First-principles data

Task: estimate the GGA-PBEsol result for InCuTiCl6 (P312) (-0.75% (0001) biaxial strain).
Answer: total energy per atom referenced to zero strain 0.375 meV atom⁻¹ and mean in-plane stress (negative in compression) -0.283 GPa

Q: What does SevenNet-l3i5 (machine-learned potential) give for Ag7Pb3 (C2/m) (at 7.5 GPa)?
A: The atomic volume is 19.6 Å^3/atom.

Task: estimate the GGA-PBEsol result for tellurium(VI) oxide (TeO3) (P6322) (remark: doubtful: two programs disagree under PBEsol).
Answer: calculated bandgap 0.21 eV
Experimentally, TeO3 (VF3-type rhombohedral (phase I, beta-TeO3), R-3c) has a band gap of 3.25 eV (powder).

Task: estimate the PET-OMat-S (machine-learned potential) result for B2PAs (P3m1) (-2.4% (0001) biaxial strain).
Answer: atomic volume 12.3 Å^3/atom

Task: estimate the r²SCAN+SOC result for Ba3SiS4O (R3m) (at p = 0.5 GPa).
Answer: calculated E_g^dir 3.298 eV

Task: estimate the MACE-MPA-0 (machine-learned potential) result for FeCo2B (Pnma) (-1% (100) biaxial strain).
Answer: atomic volume 9.5 Å^3/atom

Q: What does mBEEF give for divanadium nitride (V2N) (P42/mnm)?
A: The near-Fermi-level density of states (DOS, window half-width ≈ 0.2 eV) is 0.865 states/eV per atom.

Task: estimate the MACE-MPA-0 (machine-learned potential) result for Hg2SiSe4 (I-42m).
Answer: bulk modulus 26 GPa